First-principles data

1. NaInSe2 (space group R-3m): DFT-PBE ΔE_f -0.8 eV/atom
2. FeB-type TiSi (space group Pnma): vdW-DF3-opt2 lattice constant a 6.502 Å, unit cell dimension b 3.632 Å, lattice constant c 4.984 Å; vs expt.: a = 6.55, b = 3.64, c = 4.99 Å (published cell of synthetic TiSi, on the paper's own axes)
3. honeycomb Li2IrO3: DFT-HSE06 C33 187 GPa, C44 45.1 GPa, C66 59.8 GPa
4. Er2CdS4 spinel: PBE+D3 ΔE_f -1.7 eV/atom